Computed values

* SnGeSi14 [P-42m, no. 111]: DFT (PBEsol) calculated min. direct gap 0.199 eV
* B2NP [P-6m2, no. 187], at 1 GPa: PBE+D3(BJ) average volume per atom 12.7 A^3/atom
* AuGaGeSe4 [I-4, no. 82], +2.25% shear strain between [001] and [100]: DFT (PBE) strain energy per atom 0.961 meV atom⁻¹, shear stress σs 0.531 GPa
* Mn3NiP4O16 [Pm, no. 6]: PBE+U largest atomic spin magnetic moment 3.890 μ_B
* hexagonal Ge2Sb2Te5 [P-3m1], +2% uniaxial strain along [11-20], other dimensions held: optB88-vdW hole eff. mass (directional harmonic avg.) 0.110 m_e, strain energy per atom 2.772 meV atom⁻¹, σ (uniaxial, tension positive) 1.388 GPa
* CoNi2Al [R3m]: EAM (force field) (remark: doubtful: it relaxed to a cell whose proportions differ from the given one's by over 8%) c44 35.87 GPa, VRH Poisson's ratio 0.328, longitudinal acoustic velocity (polycrystalline average) 5.045 km s⁻¹, vt (polycrystal) 2.550 km s⁻¹, Debye temperature from elastic constants 370.9 K
* SnSe, two-dimensional structure, +1% biaxial strain in its plane: PET-OMat-S (machine-learned potential) (remark: without LO-TO splitting) highest phonon wavenumber at q = 0 (without LO–TO splitting) 196 cm^-1
* Ga2Al2SnO8 [C2/m, no. 12]: DFT (PBEsol) me* 0.32 m_e
* Sr3Zr2O7 [I4/mmm, no. 139], on the lattice of Sr3Ru2O7: DFT (r2SCAN) ⟨dNN⟩ 2.113 angstrom, mean Zr-site bond distance (CN = 6) 1.999 angstrom
* TaO2Br [P4/mmm, no. 123]: DFT (PBE) lattice parameter a 3.892 angstrom, unit cell dimension c 5.311 angstrom, D_calc 6.045 g/cc, ⟨dNN⟩ 2.123 angstrom
* IrPtGeSi [Pm, no. 6]: DFT (PBE) shortest Si–neighbor distance in the first coordination shell 2.401 angstrom, longest Si bond length in the first coordination shell 2.915 angstrom
* W5Ge3 [I4/mcm, no. 140]: DFT (PBE) average volume per atom 15.4 A^3/atom
* Hg2GeSe4 [I-4, no. 82]: DFT (r2SCAN) calculated min. direct gap 0.795 eV; vs expt.: band gap 1.17 eV (powder, UV-vis diffuse reflectance)
* Ag3Cu2NiSn2 [R3m, no. 160]: DFT (PBEsol) average volume per atom 15.9 A^3/atom
* TiPtSi [F-43m], on the lattice of TiNiSi: DFT (PBE) VRH Poisson's ratio 0.387, longitudinal acoustic velocity (polycrystalline average) 6.518 km s⁻¹, vt (polycrystal) 2.797 km s⁻¹, Debye temperature from elastic constants 386.7 K
* Sn2WMoS8 [Pmm2, no. 25], +1.5% uniaxial strain along [100]: PBE+D3(BJ) longest Mo bond length in the first coordination shell 2.437 angstrom, mean ε_trans -0.251 %
* InAuO [Cmme], at 3 GPa: DFT (r2SCAN) longest In bond length in the first coordination shell 2.303 angstrom, relative volume variation -6.404 %
* NaAgCuF4 [Pc]: DFT (LDA) lattice parameter a 3.193 angstrom, unit cell dimension b 9.480 angstrom, unit cell dimension c 5.545 angstrom, D_calc 5.352 g/cc, ⟨dNN⟩ 1.995 angstrom, conventional-cell β 91.34 degrees
* Ge3C [R3m, no. 160], at 8 GPa: GFN1-xTB (tight binding) density of states at the Fermi energy 0.120 states/eV per atom
* Heusler VCo2Sn: DFT (PBE) heat of formation -0.08 eV atom⁻¹
* InSe, two-dimensional structure, -0.5% biaxial strain in its plane: AM05 electron affinity (EA) 4.27 eV
* W7Co [Cmmm]: DFT (PBEsol) D_calc 18.41 g/cc, ⟨dNN⟩ 2.684 angstrom, lattice parameter a 6.240 angstrom, unit cell dimension b 8.825 angstrom, unit cell dimension c 4.408 angstrom, mean W-site bond distance (CN = 8) 2.702 angstrom
* GeIn2S2Te2 [I-4m2]: DFT (r2SCAN) electronic DOS in a window of about ±0.2 eV centered on the Fermi energy 0.283 states/eV per atom
* CoNiSn4 [P4/nmm, no. 129]: MACE-MPA-0 (machine-learned potential) B0 81 GPa